Formula, Symmetry, System, expt., Functional, Result
8H-zinc monosulfide, -, -, band gap 3.83 eV (8H), PBE0@PBE, calculated largest spacing between adjacent energy levels near the Fermi level 4.179 eV; calculated HOMO-LUMO gap 4.179 eV
CdZnSiO4, "I212121, No. 24", "neutral V_Cd center, supercell of 28 atoms", -, GGA-PBE, calculated largest spacing between adjacent energy levels near the Fermi level 2.387 eV; calculated HOMO-LUMO gap 0.000 eV
MgGeO3 (magnesium metagermanate), "R32, No. 155", "neutral O_i center, supercell of 40 atoms", "undoped MgGeO3 (Pbca): optical gap 5.68 eV (polycrystal, 295 K, diffuse reflectance)", HSE06@PBE, calculated largest spacing between adjacent energy levels near the Fermi level 4.780 eV; calculated HOMO-LUMO gap 4.780 eV
Nb2O5, -, sheet, -, HSE06 hybrid DFT, calculated largest spacing between adjacent energy levels near the Fermi level 4.348 eV; calculated HOMO-LUMO gap 4.348 eV
M'-YTaO4, P2/c, "neutral O interstitial, 24-atom cell", "YTaO4 (P2/c): optical gap 5.1 eV (at an unstated temperature, from absorption and luminescence, on a powder)", revTPSS, calculated largest spacing between adjacent energy levels near the Fermi level 4.018 eV; calculated HOMO-LUMO gap 4.018 eV
ordered ZnSe0.5Te0.5, "P2, No. 3", "S_Te center (site 1 of 2), 1 out of 6", "undoped ZnSe0.5Te0.5 (alloy, F-43m): band gap 2.12 eV", HSE06@PBE, calculated largest spacing between adjacent energy levels near the Fermi level 1.309 eV; calculated HOMO-LUMO gap 1.309 eV
tantalum niobium oxide (TaNbO5), "P1, No. 1", "vanadium substitutional on Ta (site 3 of 3), 1 out of 6", -, PBE0, calculated largest spacing between adjacent energy levels near the Fermi level 4.635 eV; calculated HOMO-LUMO gap 4.635 eV
gallium aluminum nitride (GaAl2N3), "Cmc21, No. 36", "C_N center (next to 2 Al and 2 Ga), 1 out of 18", "GaAl2N3 (alloy, P63mc): band gap 4.87 eV (film, optical transmittance and reflectance)", DFT-LDA, calculated largest spacing between adjacent energy levels near the Fermi level 2.871 eV; calculated HOMO-LUMO gap 0.000 eV
Ge3N4, I-43d, "C substituting for N, 1 in 16", -, PBE0@PBE, calculated largest spacing between adjacent energy levels near the Fermi level 2.899 eV; calculated HOMO-LUMO gap 2.899 eV; M_tot per cell 1 Bohr magnetons; largest local magnetic moment (spin contribution) 0.236 Bohr magnetons
θ-aluminum(III) oxide, "C2/m, No. 12", "Zn_Al center (4-fold site), 1 out of 16", "undoped Al2O3 (θ, C2/m): band gap 7.4 eV", GGA-PBE, calculated largest spacing between adjacent energy levels near the Fermi level 4.192 eV; calculated HOMO-LUMO gap 0.000 eV
wurtzite boron monophosphide, -, -, "BP (adamantine, F-43m): band gap 2.0 eV (300 K)", GGA-PBEsol, calculated largest spacing between adjacent energy levels near the Fermi level 0.902 eV; calculated HOMO-LUMO gap 0.902 eV
ordered SnS1.5Se0.5, "P3m1, No. 156", "I_Se center, 1 out of 4", -, PBE+D3(BJ), calculated largest spacing between adjacent energy levels near the Fermi level 0.720 eV; calculated HOMO-LUMO gap 0.000 eV